DFT results

Crystal  Symmetry  Theory  Remark  Theoretical VBM–CBM gap [eV]  lab value
AcBi  Fm-3m, #225  HSE06 hybrid DFT  -  0.00  -
InAl2P3  Cc, #9  DD-RSH-CAM with spin-orbit coupling  -  2.43  -
SrLuCuS3  Cmcm  HSE06 hybrid DFT  -  2.27  -
BiZn2VO6  P-1, #2  DD-r2SCANH with spin-orbit coupling  -  4.69  band gap = 2.4 eV (powder, diffuse reflectance)
Rh2Pt7  C2/m, #12  r2SCAN+rVV10  -  0.00  -
γ-CuBr  F-43m  DD-r2SCANH with spin-orbit coupling  -  2.65  band gap = 2.99 eV (zincblende)
Ho3GaTe2  Immm, #71  HSE06 hybrid DFT  4f levels left out  0.00  -
CuHg2GaS4  I-42m, #121  r2SCAN+rVV10  -  0.26  -
Zn2Si2SbAs3  C2  G0W0 with spin-orbit coupling  -  1.41  -
Cu2ZnSnTeSe3  P1, #1  HSE06 hybrid DFT  -  0.72  -
YCo2B2  I4/mmm, #139  r2SCAN meta-GGA  -  0.00  -
SrZr(BO3)2  R-3, #148  HSE06 hybrid DFT  -  6.52  -
CaGd2Te4  P2/m, #10  HSE06 hybrid DFT  -  1.22  -
CaCe(PO4)2  I-4m2, #119  HSE06 hybrid DFT  -  3.05  -
Cu2GaAlO4  P-3m1, #164  DD-r2SCANH with spin-orbit coupling  -  3.32  CuAl0.5Ga0.5O2 (alloy, R-3m): band gap = 2.84 eV (optical absorption)
Cs2TlMgBr6  Fm-3m, #225  r2SCAN+rVV10  -  0.00  -